First-principles data

ordered La3Zn2Al0.5In0.5 [I4/mmm, tetragonal] was studied in HSE06 (remark: doubtful: it includes the strain energy of another functional's geometry), where its formation energy from the elements equals -0.4 eV per atom.

Bi1 Nb1 O6 Pb2 [P4/mmm, tetragonal] was studied in HSE06 (remark: doubtful: it includes the strain energy of another functional's geometry), where its formation energy from the elements equals -1.4 eV per atom.

Zn4Si [I-42m] was studied in r2SCAN (remark: without LO-TO splitting), where its highest optical phonon frequency at Γ equals 323 cm⁻¹.

Al1 Co1 Mn1 Pt1 [F-43m, cubic] was studied in PBEsol, where its wavenumber of the lowest-lying optical phonon at the Brillouin zone centre (negative if imaginary) equals 184.1 cm⁻¹.

ordered Cd0.5Zn0.5SiSb2 [I-4, tetragonal] was studied in AM05, where its formation energy from the elements equals 0.1 eV per atom.

Cl1 F1 I1 La1 [R3m, rhombohedral] (-1.5% equibiaxial strain in (0001)) was studied in PBEsol+D3, where its strain energy equals 5.054 meV per atom and its average in-plane stress (tensile positive) equals -2.125 GPa.

Within MS-PBEl, Br1 Ca1 I2 K1 [P1, triclinic] is found to have a formation energy from the elements of -1.8 eV per atom.

3R-AgGaO2 (+4.5% shear, axes [1-100] and [11-20]) was studied in WC, where its strain energy equals 5.855 meV per atom and its tangential stress equals 3.427 GPa.

Br1 Hg1 In1 [F-43m, cubic] was studied in PBEsol, where its ε(0) equals 20.

Cs1 K1 S1 [P42/mmc, tetragonal] was studied in MACE-MPA-0 (machine-learned potential), where its mean atomic volume equals 41 Å³/atom.

Zr2S3Te [P3m1] (-0.5% biaxial strain in the (0001) plane) was studied in TM, where its DOS within ~0.2 eV of EF equals 0.244 states/eV per atom.

Within HISS, B5 Ga1 P6 [P31m, trigonal] is found to have a calculated bandgap of 2.1 eV.

Ni1 Si1 [P4/nmm, tetragonal] was studied in r2SCAN, where its wavenumber of the lowest-lying optical phonon at the Brillouin zone centre (negative if imaginary) equals 196.1 cm⁻¹.

Within r2SCAN+SOC, RaSnCl3F3 [P1] is found to have a mean atomic volume of 24 Å³/atom.

Al1 B1 S4 Zn1 [I-4, tetragonal] was studied in PBEsol (remark: without LO-TO splitting), where its highest optical phonon frequency at Γ equals 662 cm⁻¹.

Within OFR2, CaFeO2 [P4/mmm] is found to have a formation energy from the elements of -2.1 eV per atom.

Within PBEsol, Ca1 O3 Pt1 [Cmcm, orthorhombic] is found to have a mean atomic volume of 11 Å³/atom. Measurements on Ca1 O3 Pt1 (Cmcm) find a volume of 11.40 Å³/atom (diffraction).

Within PBEsol, K1 Lu2 Nb1 O6 [C2/m, monoclinic] is found to have a bulk elastic modulus of 119 GPa.

Mg2 N2 Zn1 [C2/m, monoclinic] was studied in PBEsol, where its Voigt–Reuss–Hill shear modulus equals 41.99 GPa, its Young's modulus E in the Hill approximation equals 109.4 GPa, its polycrystalline Poisson's ratio ν (Hill average) equals 0.303, its isotropic aggregate VP equals 6.448 km/s and its transverse sound velocity vt of the polycrystalline aggregate equals 3.427 km/s.

Within rVV10, ordered BiSeI0.75Cl0.25 [Cm, monoclinic] is found to have a formation energy from the elements of -0.6 eV per atom.

Within PBEsol, Ga1 Ge2 Y1 [P4/mmm, tetragonal] is found to have a wavenumber of the lowest-lying optical phonon at the Brillouin zone centre (negative if imaginary) of 35.38 cm⁻¹.

Within r2SCAN, Rh1 Ti2 [I4/mmm, tetragonal] (+0.5% equibiaxial strain in (100)) is found to have a c-axis length of 9.855 Å, a crystal density of 7.186 g/cm3, a mean nearest-neighbour distance of 2.681 Å, a shortest Rh–X distance (X in the first shell) of 2.681 Å, a distance from rhodium to the furthest atom in its first coordination sphere of 2.681 Å and a (100) out-of-plane strain of -0.347 %. When unstrained Rh1 Ti2 (MoSi2 type, I4/mmm) is measured, a = 3.078, c = 9.882 Å. When unstrained Rh1 Ti2 (phase not stated) is measured, the density is 6.76 g/cm³.

Within HSE12s, Ag2 C3 Cu1 N3 S3 [Cm, monoclinic] (+2.4% equibiaxial strain in (001)) is found to have a calculated bandgap of 3.4 eV.

Within PET-OMAD-S (machine-learned potential), Cd2 Mg1 S3 [P3m1, trigonal] (remark: without LO-TO splitting) is found to have a highest optical phonon frequency at Γ of 365 cm⁻¹.